We ran GGA-PBEsol on Li₂O (Pnma) (-0.5% uniaxial strain parallel to [010]) and found that its lowest ω_opt(Γ) (< 0 if imaginary) is 158.5 cm-1, its ⟨ε_∞⟩ is 3.095 and its directionally averaged long-wavelength refractive index is 1.759. Experimentally, unstrained Li2O (Fm-3m) has an electronic permittivity of 2.68 (infrared reflectivity) and a refractive index of 1.644 (at 589.3 nm, 293 K). When SiHF₃ (Cmc2₁) is calculated with HSE06+D3, the lowest ω_opt(Γ) (< 0 if imaginary) is 23.05 cm-1. When NaKAsH (P3m1) (lattice fixed to that of KNaPH) is calculated with r2SCAN meta-GGA, the lowest ω_opt(Γ) (< 0 if imaginary) is 66.43 cm-1, the ⟨ε_∞⟩ is 4.606 and the directionally averaged long-wavelength refractive index is 2.146. We ran HSE06 hybrid DFT on Zn₂HgTe₃ (P3m1) (shear strain of +1.2% between the [11̄00] and [112̄0] directions) and found that its lowest ω_opt(Γ) (< 0 if imaginary) is 27.58 cm-1. We ran PET-MAD-S 1.6 (machine-learned potential) on tetragonal perovskite NbKO₃ (-4.5% uniaxial deformation along [001], cell otherwise fixed) and found that its lowest ω_opt(Γ) (< 0 if imaginary) is -182.1 cm-1. When GaInB₂P₃Sb (Cm) is calculated with r2SCAN meta-GGA, the lowest ω_opt(Γ) (< 0 if imaginary) is 37.86 cm-1. When AlIn₃Sb₂As₂ (R3m) ((0001) biaxial strain, ε = +2.4%) is calculated with MACE-MPA-0 (machine-learned potential), the lowest ω_opt(Γ) (< 0 if imaginary) is 31.01 cm-1. We ran GGA-PBEsol on Rh₅W₃ (Amm2) (external pressure of 1.5 GPa) and found that its lowest ω_opt(Γ) (< 0 if imaginary) is 102.2 cm-1. When SnY₂S₄ (C2/m) is calculated with r2SCAN meta-GGA, the lowest ω_opt(Γ) (< 0 if imaginary) is 24.35 cm-1. When Hf₂S₃ (R3̄m) is calculated with rev-vdW-DF2, the lowest ω_opt(Γ) (< 0 if imaginary) is 73.88 cm-1. When La₄Se₃SAt₄ (Cm) is calculated with r2SCAN+D3(BJ), the lowest ω_opt(Γ) (< 0 if imaginary) is 36.72 cm-1. When MgZrSe2 (P63/mmc) is calculated with SevenNet-l3i5 (machine-learned potential), the lowest ω_opt(Γ) (< 0 if imaginary) is 50.16 cm-1. When KRbCdZn2Se4 (Cm) (on the lattice of KRbMgZn2Se4) is calculated with r2SCAN meta-GGA, the lowest ω_opt(Γ) (< 0 if imaginary) is 38.38 cm-1, the ⟨ε_∞⟩ is 5.129 and the directionally averaged long-wavelength refractive index is 2.265. When MnCa₂O₃ (P3̄m1) is calculated with HSE06 hybrid DFT, the lowest ω_opt(Γ) (< 0 if imaginary) is 110.1 cm-1. When MgB₂SiN₄ (I4̄2m) is calculated with MACE-MPA-0 (machine-learned potential), the lowest ω_opt(Γ) (< 0 if imaginary) is 338.3 cm-1. We ran HSE06 hybrid DFT on AgSrSi₃ (I4mm) and found that its lowest ω_opt(Γ) (< 0 if imaginary) is 104.1 cm-1. When AlNiPtMg (F4̄3m) is calculated with HSE06 hybrid DFT, the lowest ω_opt(Γ) (< 0 if imaginary) is 124.9 cm-1. When Ta₂HfN (P4/nmm) is calculated with GGA-PBEsol, the lowest ω_opt(Γ) (< 0 if imaginary) is 71.67 cm-1. When B19 AuTi martensite is calculated with GGA-PBEsol, the lowest ω_opt(Γ) (< 0 if imaginary) is 77.28 cm-1. When Sr3GeO5 (P-43m) (at 5 GPa) is calculated with GGA-PBEsol, the lowest ω_opt(Γ) (< 0 if imaginary) is 76.19 cm-1. When ScInGe₂O₇ (C2) is calculated with HSE06 hybrid DFT, the lowest ω_opt(Γ) (< 0 if imaginary) is 68.03 cm-1. When rhombohedral AlLaO₃ (+2% uniaxial strain parallel to [112̄0]) is calculated with GGA-PBEsol, the lowest ω_opt(Γ) (< 0 if imaginary) is 64.85 cm-1, the Tr(κ_L)/3 at room temperature is 9.409 W/(m K) and the mean phonon thermal conductivity κ_ph at room temperature, excluding phonon-isotope scattering is 9.416 W/(m K). As measured, unstrained AlLaO3 (R-3c) has a thermal conductivity of 0.32 W/(cm K), or 32 W/(m K) (single crystal, substrate at superconducting YBCO bolometer operating temperature). When Ru₂CaSb₂ (I4/mmm) (lattice fixed to that of LaRu₂Sb₂) is calculated with PET-OMat-S (machine-learned potential), the lowest ω_opt(Γ) (< 0 if imaginary) is 95.47 cm-1. When AgMgBi (C2/m) is calculated with PET-OMat-S (machine-learned potential), the lowest ω_opt(Γ) (< 0 if imaginary) is 27.23 cm-1.